Calculated properties

Task: estimate the PBEsol result for TiO2(B) (C2/m) (+2.4% biaxial strain in the (001) plane).
Answer: average volume per atom 12.2 Å³ per atom
As measured, unstrained TiO2 (P42/mnm) has a volume of 10.38 Å³/atom (diffraction).

Q: What does Stillinger-Weber (force field) give for HgS3SeZn3 (P3m1) (+3% uniaxial strain along [1-100], other dimensions held)?
A: The ΔE vs. the undeformed cell is 7.497 meV/atom and the uniaxial stress (tension positive) is 3.640 GPa.

Q: What does MACE-MPA-0 (machine-learned potential) give for Co5Pd (P-3m1) (-1.6% uniaxial strain along [1-100])?
A: The average volume per atom is 11.7 Å³ per atom.

Task: estimate the SevenNet-l3i5 (machine-learned potential) result for AlInN6Sc4 (C2/m).
Answer: formation energy per atom -1.40 eV atom⁻¹

Q: What does PBE give for Na3O4V (I-42m) (+2.4% biaxial strain in the (001) plane, other dimensions held) (remark: without LO-TO splitting)?
A: The maximum zone-center phonon frequency (no LO-TO splitting) is 790 cm⁻¹.

Q: What does MACE-MPA-0+D3(BJ) (machine-learned potential) give for Ag2InAlO4 (P-6m2)?
A: The stiffness matrix element C44 is 21.61 GPa.

Q: What does PET-OMAD-S (machine-learned potential) give for AlGaIn2N4 (I-42m)?
A: The average volume per atom is 13.1 Å³ per atom.

Task: estimate the r2SCAN result for Cu2S (F-43m) (remark: doubtful).
Answer: density of states N(E) averaged over approximately EF ± 0.2 eV 0.050 states/eV per atom